{"formula": "RhCo2Ni", "sg": "Pmm2", "xc": "GGA-PBE", "volume [Å³ per atom]": 11.9}
{"formula": "MoSSe", "sg": "P-6m2", "case": "(0001)-plane biaxial strain: +1%", "xc": "DFT-LDA", "energy difference ΔE with respect to the unstrained lattice [meV/atom]": 2.797, "mean in-plane normal stress in the tension-positive convention [GPa]": 2.565}
{"formula": "BaGe", "sg": "Cmcm", "case": "+2% axial strain in the [100] direction", "xc": "GGA-PBE", "DOS near E_F (about ±0.2 eV) [states/eV per atom]": 0.323, "average band velocity magnitude at E_F [10⁵ m/s]": 3.510, "energy difference ΔE with respect to the unstrained lattice [meV/atom]": 2.005, "axial stress under uniaxial loading (tensile positive) [GPa]": 1.004}
{"formula": "BaCdBiF", "sg": "P4/nmm", "xc": "GGA-PBEsol", "remark": "doubtful: it includes the strain energy of another functional's geometry", "formation energy from the elements [eV per atom]": -1.72}
{"formula": "SrCaAsI", "sg": "Pmm2", "xc": "rev-vdW-DF2", "volume [Å³ per atom]": 44.5}
{"formula": "hexagonal perovskite RbNiCl3", "case": "-1% axial strain in the [0001] direction", "xc": "PET-OMat-S+D3(BJ) (machine-learned potential)", "energy difference ΔE with respect to the unstrained lattice [meV/atom]": 0.401, "axial stress under uniaxial loading (tensile positive) [GPa]": -0.540}
{"formula": "AlBP2", "sg": "P-6m2", "xc": "PBE+D3(BJ)", "remark": "doubtful", "C44 [GPa]": 7.25, "Voigt-Reuss-Hill Poisson ratio ν_VRH": 0.309}
{"formula": "CoPt3GeSi3", "sg": "Pm", "case": "at 4 GPa", "xc": "GGA-PBE", "unit-cell parameter a [angstrom]": 5.475, "b [angstrom]": 3.533, "c-axis lattice parameter [angstrom]": 5.967, "theoretical density [g/cc]": 11.53, "average distance from each atom to its closest neighbor [angstrom]": 2.389, "minimum first-shell distance around Pt [angstrom]": 2.412}
{"formula": "Ba2MnOs4Si4", "sg": "Cmcm", "xc": "GGA-PBE", "unit-cell parameter a [angstrom]": 11.04, "b [angstrom]": 6.982, "c-axis lattice parameter [angstrom]": 11.24}
{"formula": "Li2CdSiS4", "sg": "I-4", "xc": "GGA-PBE", "C33 [GPa]": 57.19, "C44 [GPa]": 26.69, "harmonic average of the effective mass of holes over crystal directions [m_e]": 1.448}
{"formula": "δ-HfN", "case": "-2% axial strain in the [001] direction", "xc": "GGA-PBE", "frequency of the lowest Γ-point optical mode (negative values denote imaginary frequencies) [cm^-1]": 477.0}
{"formula": "V3TiS4Se4", "sg": "P-6m2", "xc": "MACE-MPA-0 (machine-learned potential)", "remark": "doubtful: it includes the strain energy of another functional's geometry", "formation energy from the elements [eV per atom]": -0.83}
{"formula": "In2CoNiBi2", "sg": "R3m", "xc": "GGA-PBE", "volume [Å³ per atom]": 22.4}
{"formula": "MgHF", "sg": "F-43m", "xc": "DFT-LDA", "static dielectric constant ε_0": 10.5}
{"formula": "Ba2HfReO6", "sg": "P4/mmm", "xc": "SevenNet-l3i5 (machine-learned potential)", "bulk modulus B [GPa]": 172}
{"formula": "VHf2IrO8", "sg": "Imm2", "case": "at 10 GPa", "xc": "MACE-MPA-0 (machine-learned potential)", "volume [Å³ per atom]": 11.3}
{"formula": "TaWN2", "sg": "Pmm2", "case": "+1.5% biaxial strain in the (001) plane", "xc": "GGA-PBE", "DOS near E_F (about ±0.4 eV) [states/eV per atom]": 0.406, "energy difference ΔE with respect to the unstrained lattice [meV/atom]": 11.55, "mean in-plane normal stress in the tension-positive convention [GPa]": 11.15}
{"formula": "CoPt3Al6", "sg": "P3m1", "case": "(0001)-plane biaxial strain: +2.4%", "xc": "GGA-PBEsol", "unit-cell parameter a [angstrom]": 4.239, "c-axis lattice parameter [angstrom]": 10.11, "theoretical density [g/cc]": 8.508, "average distance from each atom to its closest neighbor [angstrom]": 2.478, "minimum first-shell distance around Co [angstrom]": 2.387, "longest Co bond length in the first coordination shell [angstrom]": 2.879}
{"formula": "Ca4As2Se", "sg": "P-6m2", "xc": "GGA-PBEsol", "volume [Å³ per atom]": 36.0}
{"formula": "CdHgS2", "sg": "R3m", "case": "+1.2% biaxial strain in the (0001) plane", "xc": "revPBE", "calculated energy band gap [eV]": 0.24}
{"formula": "YScN2", "sg": "R-3m", "xc": "DFT-LDA", "DOS near E_F (about ±0.4 eV) [states/eV per atom]": 0.045, "relative energy vs. C2/m ordering [meV/atom]": -19.05}
{"formula": "B2 MgAg", "sg": "Pm-3m", "measured": "volume = 16.85 Å³/atom (diffraction)", "xc": "GGA-PBEsol", "volume [Å³ per atom]": 17.7}
{"formula": "CsLiH2O2", "sg": "Pm", "xc": "MACE-MPA-0 (machine-learned potential)", "frequency of the lowest Γ-point optical mode (negative values denote imaginary frequencies) [cm^-1]": -358.4}
{"formula": "WS2", "sg": "P63/mmc", "case": "(0001)-plane biaxial strain: +2%", "measured": "unstrained WS2 (P63/mmc): smallest direct gap = 1.98 eV (300 K, A exciton transition energy, exciton binding not added)", "xc": "GGA-PBEsol", "calculated minimum direct energy gap [eV]": 1.562}
{"formula": "ordered Sn0.125Si0.875", "sg": "P3m1", "case": "(0001)-plane biaxial strain: +2%", "xc": "GFN1-xTB (tight binding)", "remark": "doubtful: the gap is so narrow that the bands may be crossed or inverted", "calculated energy band gap [eV]": 0.14}
{"formula": "hexagonal close-packed K", "xc": "PET-MAD-S 1.6 (machine-learned potential)", "E − E_bcc [meV/atom]": 0.49}
{"formula": "orthorhombic Co2P", "case": "+2.4% biaxial (100) strain at constant perpendicular cell length", "xc": "GGA-PBEsol", "average distance from each atom to its closest neighbor [angstrom]": 2.201, "minimum first-shell distance around Co [angstrom]": 2.172, "longest Co bond length in the first coordination shell [angstrom]": 2.908}
{"formula": "Ti3Al4", "sg": "C2/m", "xc": "GGA-PBE", "formation energy from the elements [eV per atom]": -0.27}
{"formula": "CsCl-type CoSi", "sg": "Pm-3m", "xc": "WC", "net spin moment [Bohr magnetons per atom]": 0.23}
{"formula": "rocksalt YSb", "sg": "Fm-3m", "case": "in the YBi lattice", "xc": "GGA-PBE", "DOS near E_F (about ±0.2 eV) [states/eV per atom]": 0.141}
{"formula": "ordered HgS0.75Se0.25", "sg": "P3m1", "case": "in the Cd4S3Se lattice", "xc": "r²SCAN", "C44 [GPa]": 10.45, "Voigt-Reuss-Hill Poisson ratio ν_VRH": 0.406, "longitudinal wave speed c_L in a polycrystal [km/s]": 3.210, "transverse acoustic velocity v_T in polycrystalline form [km/s]": 1.279, "Debye temperature from elastic constants [K]": 145.2}
{"formula": "Sb2S3", "sg": "C2/m", "case": "(001)-plane biaxial strain: -1.5%", "xc": "PBE+D3(BJ)", "frequency of the lowest Γ-point optical mode (negative values denote imaginary frequencies) [cm^-1]": 42.59}